Calculated properties

We ran DFT (r2SCAN) on PaNiAg4 [P4/nmm] and found that its volume is 17.6 A^3/atom. When CaAlC2 [C2/m] is calculated with r²SCAN+rVV10, the volume is 13.7 A^3/atom. When PdGaF7 [C2221] is calculated with r²SCAN+rVV10, the volume is 11.4 A^3/atom. We ran r²SCAN+rVV10 on Pb5O4 [P4/nmm] and found that its volume is 21.1 A^3/atom. When Ag2PtMoTe6 [P-3] is calculated with r²SCAN+rVV10, the volume is 25.8 A^3/atom. When PtRh2Se5 [C2/m] is calculated with r²SCAN+rVV10, the volume is 19.5 A^3/atom. We ran DFT-PBEsol on CaTi2V2N5 [C2/m] and found that its volume is 9.7 A^3/atom. We ran r²SCAN+rVV10 on AsCl5 [P4/nmm] and found that its volume is 28.9 A^3/atom. We ran DFT (r2SCAN) on ZnCr4N3 [C2/m] and found that its volume is 10.4 A^3/atom. We ran DFT-PBEsol on Hg2CdSe2 [R-3m] and found that its volume is 25.2 A^3/atom. We ran r²SCAN+rVV10 on Zn3HfPN5 [Cc] and found that its volume is 11.4 A^3/atom. When YCo [Pnma] is calculated with DFT (r2SCAN), the volume is 21.0 A^3/atom. We ran DFT (r2SCAN) on SrI2 [Pnnm] and found that its volume is 47.8 A^3/atom. In experiments on SrI2 (Pbca), the volume is 41.18 Å³/atom (diffraction). We ran rev-vdW-DF2 on tetradymite-type Bi2Te2Se [R-3m] and found that its volume is 32.9 A^3/atom. When V2Mo3S10 [Cmcm] is calculated with r²SCAN+rVV10, the volume is 17.8 A^3/atom. We ran r²SCAN+rVV10 on GeSb4Se4 [R-3m] and found that its volume is 28.1 A^3/atom. We ran DFT (r2SCAN) on CsLiMgH4 [P21] and found that its volume is 15.6 A^3/atom. We ran DFT (r2SCAN) on Sr2RhSe3F [Pc] and found that its volume is 23.7 A^3/atom. We ran DFT (r2SCAN) on Nb4Fe3Ge [Im-3m] and found that its volume is 15.2 A^3/atom. We ran DFT (r2SCAN) on NiIr [P4/mmm] and found that its volume is 12.5 A^3/atom. We ran DFT (r2SCAN) on LiNi4O8 [F-43m] and found that its volume is 9.6 A^3/atom. We ran r²SCAN+rVV10 on Ta2NO7 [P-1] and found that its volume is 12.3 A^3/atom. We ran r²SCAN+U+rVV10 on ZnMn2UO6 [R3] and found that its volume is 12.0 A^3/atom. When Li7O3 [R-3m] is calculated with DFT (r2SCAN), the volume is 9.1 A^3/atom.